Simulation summary

According to PW91, the (111) surface of AuCu3-type YSn3 in Pm-3m (13.4 Å film) has a work function φ of 3.90 eV.
According to rev-vdW-DF2, a sheet of ZrTaS2Se2 in Pm (number of layers: 1) (remark: doubtful) has a work function φ of 5.34 eV.
According to DFT-r2SCAN, the point defect V_Se^{0} (next to 2 Hf and 1 Ta) in a sheet of HfZrTaSe6 (27 atoms/cell) has a work function φ of 4.94 eV.
At the DFT-r2SCAN level, the (110) surface of rock-salt InSe in Fm-3m (8.4 Å film) shows a work function φ of 4.47 eV. In experiments on InSe (R3m), the work function is 4.5 eV ((001) face, XPS secondary-electron cutoff).
According to DFT-PBEsol, NiAs-type NiBi(10-10) surface in P63/mmc (d_slab = 10.7 Å) has a work function φ of 4.19 eV.
At the DFT-PBEsol level, ZrTiNbN3(11-20) surface in P3m1 (d_slab = 4.6 Å) shows a work function φ of 3.41 eV.
At the DFT-PBEsol level, the (100) surface of LiIr3 in Imm2 (5.3 Å film) shows a work function φ of 4.49 eV.
At the DFT-PBE level, the (11-20) surface of TiNbC in P3m1 (7.7 Å film) shows a work function φ of 3.28 eV.